First-principles data

When NbTiSi4 (F222) is calculated with GGA-PBEsol, the atomic volume is 14 Å^3/atom.
We ran LDA on Cd2SbCl (P3m1) and found that its density of states N(E) averaged over approximately E_F ± 0.2 eV is 0.234 states/eV per atom and its average electron speed at the Fermi level is 6.453 10⁵ m/s.
When NbTaAg2O6 (R-3) is calculated with GGA-PBE, the calculated minimum vertical band gap is 1.647 eV.
When boron nitride (P63/mmc) (biaxial ε_∥ = +2.4%, (0001) plane) is calculated with rVV10, the energy difference ΔE with respect to the unstrained lattice is 32.46 meV per atom and the mean in-plane normal stress in the tension-positive convention is 22.30 GPa.
We ran GGA-PBE on Nb2O5 (Cmmm) (+1.6% uniaxial strain along [100]) and found that its calculated minimum vertical band gap is 2.183 eV. Experiment gives unstrained Nb2O5 (orthorhombic, Pbam) a band gap of 3.5 eV.
We ran PBE+D3(BJ) on ordered W0.25Mo0.75S2 (Pmm2) ((010) in-plane biaxial strain of +2%, no out-of-plane cell relaxation) and found that its mean nearest-neighbour distance is 2.414 Å, its smallest first-neighbour distance of molybdenum is 2.414 Å and its longest Mo bond length in the first coordination shell is 2.423 Å.
We ran GGA-PBEsol on hcp Re (P63/mmc) (-0.75% biaxial strain in the (0001) plane) and found that its minimum optical phonon frequency ω_min at the Γ point (imaginary modes negative) is 85.56 cm-1.
We ran HSE06+D3(BJ) on cuprite (dicopper oxide) (biaxial ε_∥ = +0.75%, (001) plane) and found that its calculated E_gap is 2.0 eV. Experiment gives unstrained Cu2O (Pn-3m) a band gap of 2.2 eV (0 K).
When HfZrO4 (Pc) (at 8 GPa) is calculated with r²SCAN (remark: doubtful), the orientationally averaged effective hole mass (harmonic average) is 1.696 m_0.
We ran GGA-PBEsol on ordered Hf0.5Zr0.5 (P-6m2) (at p = 3 GPa) and found that its volumetric change is -2.657 %.
When a 2D form of antimony(III) sulfide (in-plane ε_xx = ε_yy = +0.8%) is calculated with GGA-PBE, the calculated minimum vertical band gap is 1.436 eV.
When CuNi2Co (P4mm) (biaxial ε_∥ = -2%, (001) plane) is calculated with LDA, the magnetic moment is 0.6 μB/atom.
We ran PET-OMAD-S+D3(BJ) (machine-learned potential) on Cd6S5Se (P-4m2) and found that its elastic constant C44 is 22.38 GPa, its Hill-averaged Poisson ratio is 0.392, its longitudinal wave speed c_L in a polycrystal is 4.016 km s⁻¹, its v_t (polycrystal) is 1.692 km s⁻¹ and its Debye temperature from elastic constants is 196.0 K.
When Au3Sr2Sb3O8 (R32) is calculated with GGA-PBE, the atomic volume is 16 Å^3/atom.
When cubic BaTiO3 (Pm-3m) is calculated with GGA-PBE (remark: without LO-TO splitting), the ω_max(Γ) is 452 cm-1. As measured, BaTiO3 (tetragonal perovskite, P4mm) has a highest zone-centre phonon of 520 cm⁻¹ (powder, 300 K, Raman spectroscopy).
We ran HSE06@PBE on ZrCs2Br3I3 (R3m) (biaxial ε_∥ = +3%, (0001) plane) and found that its calculated minimum vertical band gap is 3.417 eV.
When titania (P3121) is calculated with GGA-PBE, the E_f is -3.0 eV/atom. Measurements on TiO2 (phase not stated) find a formation enthalpy of -944.7 kJ/mol (298 K).
When SnSi5C6 (P3m1) (-1% [1-100] uniaxial strain) is calculated with GFN1-xTB (tight binding), the atomic volume is 12 Å^3/atom.
We ran GGA-PBEsol on TiHf2NbO8 (Cmmm) (+2.4% biaxial strain in the (001) plane) and found that its longest Hf bond length in the first coordination shell is 2.128 Å and its strain perpendicular to the (001) plane is -1.585 %.
We ran MACE-MPA-0 (machine-learned potential) on Cd2SiMoO7 (Cm) and found that its G_VRH is 31.29 GPa, its Hill Young's modulus E_H is 83.80 GPa, its Hill-averaged Poisson ratio is 0.339, its longitudinal wave speed c_L in a polycrystal is 5.156 km s⁻¹, its v_t (polycrystal) is 2.543 km s⁻¹ and its Debye temperature from elastic constants is 349.6 K.
We ran MACE-MPA-0 (machine-learned potential) on ordered Mo0.75W0.25Si2 (Immm) and found that its E_f is -0.5 eV/atom.
We ran GGA-PBEsol on ordered Mg0.75Hg0.25O (Cm) and found that its average distance from the Hg site to its 5 nearest neighbors is 2.409 Å.
We ran GGA-PBEsol on Cr3Mo4N7 (C2/m) and found that its atomic volume is 9 Å^3/atom.
We ran PW91 on Ni2BaP2O8 (R-3) and found that its largest local magnetic moment (spin contribution) is 1.567 Bohr magnetons. Experimentally, it has an ordered moment of 2 μB (for Ni, 4.2 K, neutron diffraction).
When bismuth monotelluride (Fm-3m) ((110) in-plane biaxial strain of +1.5%, no out-of-plane cell relaxation) is calculated with LDA (remark: without LO-TO splitting), the ω_max(Γ) is 99 cm-1. As measured, BiTe (P-3m1) has a highest zone-centre phonon of 128 cm⁻¹ (film, Raman at room temperature).
When a 2D form of SbGaSe2Te (in-plane ε_xx = ε_yy = +0.5%) is calculated with LDA (remark: doubtful), the CBM depth below vacuum is 4.6 eV.
When Pt6Au5Zn (P-6m2) (-0.8% biaxial strain in the (10-10) plane) is calculated with PW91, the density of states N(E) averaged over approximately E_F ± 0.4 eV is 0.512 states/eV per atom.
We ran GGA-PBE on Ni4Co4Si3Ge (Pm) (-2% [010] uniaxial strain) and found that its cell length a is 5.055 Å, its cell length b is 3.657 Å, its lattice parameter c is 7.157 Å, its density is 7.875 g cm⁻³, its mean nearest-neighbour distance is 2.307 Å and its smallest first-neighbour distance of silicon is 2.257 Å.
When ZnCdMg2Se4 (P4/mmm) ((110) in-plane biaxial strain of -2.25%, no out-of-plane cell relaxation) is calculated with GGA-PBE (remark: doubtful), the density of states N(E) averaged over approximately E_F ± 0.2 eV is 0.105 states/eV per atom.
When SnHfS4 (P-4m2) is calculated with WC (remark: doubtful), the density of states N(E) averaged over approximately E_F ± 0.2 eV is 0.105 states/eV per atom.
We ran LDA on Al6CuCo (P-6m2) and found that its E_f is -0.2 eV/atom.
We ran GGA-PBEsol on Ge2BC2 (I4/mmm) and found that its mean nearest-neighbour distance is 1.662 Å, its cell length a is 3.485 Å, its lattice parameter c is 9.751 Å and its average distance from the Ge site to its 5 nearest neighbors is 2.374 Å.